| compound | system | functional | WF [eV] | lab value |
|---|---|---|---|---|
| Mo | (110) face, slab thickness = 13.4 Å | r2SCAN+SOC | 4.6 | work function = 4.95 eV ((110) face) |